Computed values

compound, space group, system, expt., theory, remark, result
CoNiCu2, "P3m1, #156", -, -, DFT (PBEsol), -, lattice parameter a 2.476 Å; lattice constant c 8.171 Å; density 9.366 g/cm3; mean nearest-neighbor separation 2.448 Å; shortest interatomic distance d_min 2.420 Å
NaCNS, "Pnma, #62", -, "a = 13.38, b = 4.09, c = 5.66 Å (diffraction, on the paper's own axes)", hybrid DFT (HSE06), -, lattice parameter a 13.48 Å; lattice parameter b 4.106 Å; lattice constant c 5.664 Å
ZnO, "P3m1, #156", "zinc-site cadmium (site 4 of 5), 1 in every 15 substituted", -, DFT (r2SCAN), -, lattice parameter a 3.249 Å; lattice constant c 13.19 Å; average distance from the dopant site to its 4 nearest neighbors 2.168 Å; relative change in mean atomic volume 2.188 %
Y6As2PTe3, P-1, "Se substituting for Te (site 2 of 2), 1 in 9", -, DFT (r2SCAN), -, lattice parameter a 4.163 Å; lattice parameter b 8.508 Å; lattice constant c 9.478 Å; average distance from the dopant site to its 6 nearest neighbors 3.037 Å; relative change in mean atomic volume -1.027 %
NiIn2Te4, I-4, "Pt substituting for Ni, 1 in 5", -, DFT (r2SCAN), -, lattice parameter a 6.035 Å; lattice constant c 12.40 Å; average distance from the dopant site to its 4 nearest neighbors 2.609 Å; relative change in mean atomic volume 0.571 %
Mg2Si2P3As, "C2, #5", -, -, DFT (r2SCAN), -, lattice parameter a 11.77 Å; lattice parameter b 5.752 Å; lattice constant c 5.789 Å; β (conventional cell) 118.9 degrees
HfSiO4, I41/amd, -, "a = 6.572, c = 5.963 Å (hafnon (zircon type), synthetic)", hybrid DFT (HSE06), -, lattice parameter a 6.559 Å; lattice constant c 5.947 Å
MnZnF4, "Pnc2, #30", -, -, hybrid DFT (HSE06), not the ground state, lattice parameter a 5.283 Å; lattice parameter b 4.844 Å; lattice constant c 5.778 Å
Pt5Al, C2/m, "Zn substituting for Pt (site 2 of 3), 1 in 30", -, DFT (r2SCAN), -, lattice parameter a 11.88 Å; lattice parameter b 2.820 Å; lattice constant c 5.547 Å; average distance from the dopant site to its 12 nearest neighbors 2.771 Å; relative change in mean atomic volume -0.121 %
SrMgAuAg, "R3m, #160", -, -, DFT (r2SCAN), -, lattice parameter a 4.704 Å; lattice constant c 15.91 Å
Ag3Zn3Al2, "C2/m, #12", -, -, DFT (r2SCAN), -, lattice parameter a 12.16 Å; lattice parameter b 4.553 Å; lattice constant c 5.021 Å
Hf3ZrTaS10, "P3m1, #156", -, -, rVV10, -, lattice parameter a 3.625 Å; lattice constant c 29.29 Å
Sr3GeN3, R-3, -, "a = 9.665 Å (single crystal, single-crystal X-ray diffraction)", DFT (r2SCAN), -, lattice parameter a 9.676 Å; lattice constant c 9.802 Å
WMoSSe3, "P-6m2, #187", "molybdenum-site chromium, 1 in every 6 substituted", -, r2SCAN+rVV10, -, lattice parameter a 3.259 Å; lattice constant c 25.91 Å; average distance from the dopant site to its 6 nearest neighbors 2.438 Å; relative change in mean atomic volume -0.630 %
Fe9CoPt2, "P4/mmm, #123", "iron-site zinc (site 1 of 4), 1 in every 18 substituted", -, DFT (PBEsol), -, lattice parameter a 4.023 Å; lattice constant c 8.948 Å; average distance from the dopant site to its 14 nearest neighbors 2.668 Å; relative change in mean atomic volume 0.186 %
MgV2O4, "I41/amd, #141", -, -, DFT (r2SCAN), not the ground state, lattice parameter a 5.934 Å; lattice constant c 8.389 Å
GeBiSbTe4, "P2, #3", -, -, DFT (r2SCAN), -, lattice parameter a 7.382 Å; lattice parameter b 9.230 Å; lattice constant c 7.395 Å
ZnGaAlS4, "I-4, #82", "zinc-site cadmium, 1 in every 5 substituted", -, hybrid DFT (HSE06), -, lattice parameter a 5.384 Å; lattice constant c 10.40 Å; average distance from the dopant site to its 4 nearest neighbors 2.525 Å; relative change in mean atomic volume 1.680 %
Ca2SnO4, "Pbam, #55", "tin-site platinum, 1 in every 4 substituted", -, DFT (r2SCAN), -, lattice parameter a 5.739 Å; lattice parameter b 9.669 Å; lattice constant c 3.253 Å; average distance from the dopant site to its 6 nearest neighbors 2.066 Å; relative change in mean atomic volume -0.964 %
BaRh2Zn2, "I4/mmm, #139", -, -, DFT (r2SCAN), -, lattice parameter a 4.537 Å; lattice constant c 9.903 Å; density 7.722 g/cm3; mean nearest-neighbor separation 2.662 Å; shortest interatomic distance d_min 2.488 Å
Al6Ge5, R-3c, -, -, DFT (r2SCAN), -, lattice parameter a 11.46 Å; lattice constant c 11.67 Å
HfZrAg2, "P4mm, #99", -, -, DFT (r2SCAN), -, lattice parameter a 3.455 Å; lattice constant c 6.585 Å; density 10.25 g/cm3; mean nearest-neighbor separation 2.893 Å; shortest interatomic distance d_min 2.866 Å
MgPb2S2Se, "I4/mmm, #139", -, -, DFT (r2SCAN), -, lattice parameter a 4.137 Å; lattice constant c 17.47 Å
2H-NbSe2, -, "niobium-site scandium, 25% Sc-doped", -, r2SCAN+D3(BJ), -, lattice parameter a 3.475 Å; average distance from the dopant site to its 6 nearest neighbors 2.689 Å; relative change in mean atomic volume 1.937 %
D022 VPt3, I4/mmm, "Ir substituting for Pt (site 2 of 2), 1 in 24", -, DFT (r2SCAN), -, lattice parameter a 3.865 Å; lattice constant c 7.866 Å; average distance from the dopant site to its 12 nearest neighbors 2.729 Å; relative change in mean atomic volume -0.246 %
Cd4STe3, "Pmn21, #31", "cadmium-site mercury (site 3 of 3), 1 in every 16 substituted", -, hybrid DFT (HSE06), -, lattice parameter a 9.031 Å; lattice parameter b 7.817 Å; lattice constant c 7.392 Å; average distance from the dopant site to its 4 nearest neighbors 2.783 Å; relative change in mean atomic volume 0.032 %
YGa3Al2, "P-3m1, #164", -, -, DFT (r2SCAN), -, lattice parameter a 4.520 Å; lattice constant c 6.262 Å; density 5.276 g/cm3; mean nearest-neighbor separation 2.743 Å; shortest interatomic distance d_min 2.629 Å
MgCN2, "R-3m, #166", "magnesium-site palladium, 1 in every 16 substituted", -, DFT (r2SCAN), -, lattice parameter a 3.261 Å; lattice constant c 14.15 Å; average distance from the dopant site to its 6 nearest neighbors 2.276 Å; relative change in mean atomic volume 0.535 %
SnPtS2Te2, "P3m1, #156", "sulfur-site arsenic (site 1 of 2), 1 in every 8 substituted", -, r2SCAN+D3(BJ), -, lattice parameter a 3.878 Å; lattice constant c 11.36 Å; average distance from the dopant site to its 3 nearest neighbors 2.688 Å; relative change in mean atomic volume -2.435 %
Hf3AlN, Cmcm, "Cd substituting for Hf (14-fold site), 1 in 18", -, DFT (r2SCAN), -, lattice parameter a 3.277 Å; lattice parameter b 11.37 Å; lattice constant c 8.973 Å; average distance from the dopant site to its 2 nearest neighbors 2.447 Å; relative change in mean atomic volume 0.573 %
MgCd6ZnSe8, "I-4m2, #119", "selenium-site sulfur (next to 3 Cd and 1 Mg), 1 in every 16 substituted", -, DFT (r2SCAN), "doubtful: the k-mesh, or the interpolation on it, may be too coarse", lattice parameter a 8.562 Å; lattice constant c 12.00 Å
NdRhSi3, "I4mm, #107", "silicon-site germanium (4-fold site), 16.7% Ge-doped", -, DFT (PBEsol), -, lattice parameter a 4.199 Å; lattice constant c 9.806 Å; average distance from the dopant site to its 4 nearest neighbors 2.503 Å; relative change in mean atomic volume 1.876 %